Computed values

Task: estimate the PBEsol result for Li4TaCo3O8 (R-3m) (-3% uniaxial strain along [0001]).
Answer: mean transverse strain 0.631 %

Q: What does PBE give for TaNb2WSi4 (R3m, #160)?
A: The density is 8.194 g/cm³, the mean distance to the nearest neighbour is 2.528 Å, the lattice constant a is 3.633 Å, the lattice constant c is 35.26 Å and the mean distance from the Si site to its 6 nearest neighbours is 2.562 Å.

Q: What does PBE give for TaNbNi6 (Pmm2, #25) (biaxial ε∥ = -1.5%, (100) plane)?
A: The lattice constant a is 4.302 Å, the lattice constant b is 5.037 Å, the lattice constant c is 4.483 Å, the density is 10.70 g/cm³, the mean distance to the nearest neighbour is 2.498 Å and the shortest distance from Ta to its first shell of neighbours is 2.521 Å.

Q: What does PBE give for an isolated sheet of Ga2SeS (remark: doubtful)?
A: The ionization potential is 6.1 eV.

Q: What does revTPSS give for γ-titanium aluminide (P4/mmm, #123) (+1% uniaxial deformation along [100])?
A: The density of states within about 0.2 eV of the Fermi level is 0.865 states/eV per atom, the mean Fermi velocity is 3.808 10⁵ m/s, the energy relative to the unstrained cell is 0.744 meV/atom and the uniaxial stress, positive in tension is 1.755 GPa.

Q: What does r²SCAN give for ZrTa2WN4 (Cmmm, #65) (at 3 GPa)?
A: The density of states within about 0.2 eV of the Fermi level is 0.396 states/eV per atom.

Q: What does PBE+U give for NaNiMo2O8 (P2/c, #13)?
A: The formation energy is -1.8 eV per atom.

Q: What does PBEsol give for Ru3Co (Imm2, #44)?
A: The volume is 13 Å³ per atom.

Q: What does PET-OMAD-S (machine-learned potential) give for CdZnTe2 (P3m1, #156) (biaxial ε∥ = +3%, (0001) plane)?
A: The volume is 32 Å³ per atom.

Task: estimate the PET-OMat-S (machine-learned potential) result for Fe9Pt2Ge (Cmmm, #65) (-1.5% uniaxial deformation along [100]).
Answer: volume 13 Å³ per atom

Q: What does PBEsol give for LiCdPtSn (F-43m, #216) (lattice fixed to that of LiMgPtSn)?
A: The mean distance to the nearest neighbour is 2.778 Å and the mean distance from the Cd site to its 8 nearest neighbours is 2.778 Å.

Task: estimate the RPBE result for an isolated sheet of TiSeTe (remark: doubtful).
Answer: ionization potential 5.3 eV

Task: estimate the RPBE result for Ga2LuAlO6 (R3, #146) (remark: doubtful: it includes the strain energy of another functional's geometry).
Answer: formation energy -2.3 eV per atom

Task: estimate the PBE result for wurtzite aluminum antimonide (biaxial ε∥ = -2.4%, (0001) plane).
Answer: energy relative to the unstrained cell 13.05 meV/atom and mean in-plane stress, positive in tension -2.953 GPa

Task: estimate the PET-OMat-S (machine-learned potential) result for MnCoPtNi (Pmmm).
Answer: shear modulus (Hill average) 96.56 GPa, Young's modulus (Hill average) 227.9 GPa, Poisson's ratio (Hill average) 0.180, longitudinal speed of sound in a polycrystal 4.505 km/s, transverse speed of sound in a polycrystal 2.814 km/s and elastic Debye temperature 397.5 K

Q: What does PBE give for AlCu2InO4 (P-3m1, #164) (lattice fixed to that of ScCu2InO4)?
A: The bulk modulus is 89 GPa.

Task: estimate the MACE-MPA-0 (machine-learned potential) result for NaLiTa2O6 (R3, #146) (under uniaxial strain of +3% in the [1-100] direction, other dimensions fixed).
Answer: energy relative to the unstrained cell 5.869 meV/atom and uniaxial stress, positive in tension 5.069 GPa

Q: What does PBEsol give for Li2TaNbO6 (R-3, #148) (biaxial ε∥ = +2.4%, (0001) plane)?
A: The energy relative to the unstrained cell is 8.419 meV/atom and the mean in-plane stress, positive in tension is 5.503 GPa.

Q: What does PET-MAD-S 1.6 (machine-learned potential) give for Nb2Ta2CN3 (Cmmm)?
A: The shear modulus (Hill average) is 130.5 GPa, the Young's modulus (Hill average) is 339.6 GPa, the Poisson's ratio (Hill average) is 0.302, the longitudinal speed of sound in a polycrystal is 6.343 km/s, the transverse speed of sound in a polycrystal is 3.380 km/s and the elastic Debye temperature is 506.5 K.

Task: estimate the r²SCAN result for Ru3Co2Ni (P-3m1, #164).
Answer: net magnetic moment 1.0 μB per atom

Q: What does PBEsol give for SnGe3Se4 (Cm)?
A: The density is 5.901 g/cm³, the mean distance to the nearest neighbour is 2.698 Å, the lattice constant a is 11.38 Å, the lattice constant b is 7.990 Å, the lattice constant c is 4.039 Å and the β of the conventional cell is 91.09 °.

Q: What does PBEsol0 give for LiAu7O4 (C2/m, #12)?
A: The computed band gap is 2.1 eV.

Task: estimate the PET-OMat-S (machine-learned potential) result for CoPt3Ni4Si8 (Pm).
Answer: formation energy -0.5 eV per atom

Task: estimate the PBE result for Zr2Si3C5 (R3m, #160).
Answer: lowest optical phonon at the zone centre (negative if imaginary) -27.33 cm⁻¹

Task: estimate the vdW-DF-cx result for diamond (carbon) (-3% uniaxial deformation along [001]).
Answer: lowest optical phonon at the zone centre (negative if imaginary) 1330 cm⁻¹

Task: estimate the HSE06 result for Ta3NbO10 (Pm, #6).
Answer: computed band gap 3.5 eV

Task: estimate the HSE06@PBE result for GeSi2N4 (P21/m, #11).
Answer: computed smallest direct gap 5.133 eV

Task: estimate the LDA result for nickel(II) oxide (NiO) (F-43m, #216).
Answer: density of states within about 0.2 eV of the Fermi level 1.109 states/eV per atom, mean Fermi velocity 3.029 10⁵ m/s, spin polarisation near the Fermi level -15.81 %, shear modulus (Hill average) 16.99 GPa, Young's modulus (Hill average) 49.49 GPa and elastic constant C11 196.7 GPa
As measured, NiO (Fm-3m) has a shear modulus of 90.8 GPa (at 298 K, from the elastic constants) and a Young's modulus of 220 GPa (298 K, fully dense).

Q: What does GLLB-SC give for LiNbO3-type zinc metagermanate (R3c, #161) (biaxial ε∥ = -1%, (10-10) plane)?
A: The mean electron effective mass is 0.25 electron masses.

Task: estimate the PBEsol+D3 result for calcium copper oxychloride (Ca2CuO2Cl2) (I4/mmm, #139) (biaxial ε∥ = +1%, (001) plane).
Answer: density of states within about 0.2 eV of the Fermi level 0.127 states/eV per atom

Q: What does PBE give for Ag2In (R-3m) (remark: doubtful: it includes the strain energy of another functional's geometry)?
A: The formation energy is 0.0 eV per atom.

Task: estimate the PET-MAD-S 1.6 (machine-learned potential) result for NaSbSeTe (R3m, #160).
Answer: bulk modulus 32 GPa